According to WC, C54 titanium disilicide(100) in Fddd, No. 70 (3.6 Å thick layer) (remark: doubtful: it includes the strain energy of another functional's geometry) has a specific surface energy of 2.25 J m-2.
According to DFT (PBEsol), a (110) slab of hafnium tantalum niobium carbide (HfTaNbC3) in I4mm, No. 107 (9.0 Å thick layer) has a specific surface energy of 1.70 J m-2.
According to HSE06 hybrid DFT, BiSb5Te9 in P1, No. 1 has a calculated largest energy gap near the Fermi level of 0.550 eV and a calculated HOMO-LUMO energy gap ΔE_HL of 0.550 eV.
According to PBE+D3(BJ), magnesium tin nitride(11-20) in R3m, No. 160 (5.1 Å thick layer) (remark: doubtful: it includes the strain energy of another functional's geometry) has a specific surface energy of 1.67 J m-2.
At the r²SCAN+D3(BJ) level, a neutral Ca vacancy in calcium diazenide in I4/mmm, No. 139 (24-atom simulation cell, N-rich chemical potentials) (remark: doubtful: it includes the strain energy of another functional's geometry) shows an E_form of 1.04 eV.
At the r²SCAN+D3(BJ)-ATM level, a (11-20) slab of magnesium zinc oxide (MgZnO2) in R-3m, No. 166 (6.0 Å thick layer) shows a calculated band gap of 1.39 eV. As measured, MgZnO2 (alloy, P63mc) has a band gap of 4.5 eV (film).
According to r2SCAN meta-GGA, a slab cut parallel to the (10-10) plane of potassium hexafluororhodate(IV) (about 10 Å thick, with rubidium in place of the outermost potassium) has an ionisation energy of 5.30 eV.
At the r²SCAN+D3(BJ) level, a two-dimensional crystal of Ga2SeS in P63mc, No. 186 (3-layer stack) shows an electron band mass of 0.43 m0.
At the DFT (PBEsol) level, a neutral Ag self-interstitial in silver copper oxide (AgCu7O4) in P2/m, No. 10 (24-atom supercell, elemental reference states) shows an E_form of 1.63 eV.
At the r2SCAN meta-GGA level, wurtzite gallium antimonide(10-10) in P63mc, No. 186 (3.8 Å thick layer) shows an ionisation energy of 5.15 eV. In the lab, GaSb (F-43m) shows an ionisation energy of 4.71 eV (photothreshold).
According to r2SCAN meta-GGA, Sn2GeSi in R3m, No. 160 has a ΔH_f of 0.08 eV per atom.
At the HSE06 hybrid DFT level, Sn3Ge6Se4S2Te3 in Cm, No. 8 shows a calculated band gap of 0.69 eV.